When Ag₅Sr₃ (R3̄m, #166) is calculated with r2SCAN+rVV10, the incompressibility is 36 GPa.
When OsHfBi₁₂Y₂O₂₄ (R3̄, #148) is calculated with DFT (r2SCAN), the incompressibility is 63 GPa.
When Hf₃N₄ (Imma, #74) is calculated with DFT (PBEsol), the incompressibility is 224 GPa. In experiments on Hf3N4 (I-43d), the bulk modulus is 227 GPa (powder, compression measurements).
When MgBe2N2 (P63/mmc) is calculated with DFT (r2SCAN), the incompressibility is 191 GPa.
We ran r2SCAN+rVV10 on Zn₉P₂Se₆ (Imm2, #44) and found that its incompressibility is 68 GPa.
When HT-CoLiO₂ is calculated with DFT (r2SCAN), the incompressibility is 164 GPa. In experiments on it, the bulk modulus is 149 GPa.
We ran DFT (r2SCAN) on ordered In₁.₅Ga₀.₅O₃ (Ia3̄, #206) and found that its incompressibility is 177 GPa.
When ThScCu4 (F-43m) is calculated with DFT (r2SCAN), the incompressibility is 108 GPa.
When NbNaO₃ (P1̄, #2) is calculated with DFT (PBEsol), the incompressibility is 45 GPa. When NbNaO3 (Pbcm) is measured, the bulk modulus is 157.5 GPa (298 K).
When SbB7O12 (P1) is calculated with DFT (r2SCAN), the incompressibility is 29 GPa.
When CuY₆Cs₅Se₁₂ (P6̄2m, #189) is calculated with r2SCAN+rVV10, the incompressibility is 32 GPa.
We ran DFT (r2SCAN) on MnP-type ZrTe (Pnma, #62) and found that its incompressibility is 91 GPa.